Calculated properties

Q: What does r²SCAN+D3(BJ) give for TiSTe in P-6m2?
A: The theoretical band gap is 0.00 eV.

Q: What does SCAN give for MgLa2SnO6 in R-3?
A: The theoretical band gap is 4.97 eV.

Q: What does DFT-PBEsol give for MoP2 in Cmc21, No. 36 (-1% uniaxial strain along [100])?
A: The theoretical band gap is 0.00 eV.
In experiments on unstrained MoP2 (orthorhombic Cmc21), the band gap is 0 eV (metallic, no gap).

Q: What does AM05 give for BaCa4Cd in P4/mmm, No. 123 (+3% biaxial strain in the (001) plane)?
A: The theoretical band gap is 0.00 eV.

Task: estimate the evGW@r²SCAN result for CdMgSTe3Zn2 in Cm, No. 8.
Answer: theoretical band gap 2.36 eV

Q: What does DFT (LDA) give for Cr3Ru in Immm, No. 71?
A: The theoretical band gap is 0.00 eV.
As measured, Cr3Ru (Cr3Si type, Pm-3n) has a band gap of 0 eV (a metal, no gap).

Q: What does DFT-HSE06 give for CaO2 in C2/c, No. 15?
A: The theoretical band gap is 4.95 eV.

Task: estimate the r²SCAN+D3(BJ) result for CaTe3 in Aea2, No. 41 (remark: doubtful: the gap is so narrow that the bands may be crossed or inverted).
Answer: theoretical band gap 0.08 eV

Q: What does optB88-vdW give for C2MoTa in R3m, No. 160?
A: The theoretical band gap is 0.00 eV.

Task: estimate the GLLB-SC result for B4NP3 in Imm2, No. 44 (+3% biaxial strain in the (010) plane, other dimensions held).
Answer: theoretical band gap 0.88 eV

Task: estimate the DFT-HSE06 result for N3Rb in R-3m, No. 166.
Answer: theoretical band gap 5.13 eV

Q: What does M06-SX give for Rb2HgGeSe4 in I-42m?
A: The theoretical band gap is 2.81 eV.

Q: What does rev-vdW-DF2 give for SrLa2CSn in P4/mmm?
A: The theoretical band gap is 0.00 eV.

Q: What does DFT (LDA) give for CGeSi2 in Cm, No. 8?
A: The theoretical band gap is 0.00 eV.

Task: estimate the DFT-HSE06 result for chalcopyrite-type Sb2SnZn (+1.5% biaxial strain in the (110) plane).
Answer: theoretical band gap 0.28 eV
Experiment gives unstrained Sb2SnZn (I-42d) a band gap of 0.4 eV.

Q: What does DD-PBE0 give for frankdicksonite (BaF2) (+1.6% biaxial strain in the (110) plane)?
A: The theoretical band gap is 11.34 eV.
As measured, unstrained BaF2 (Fm-3m) has a band gap of 10.6 eV.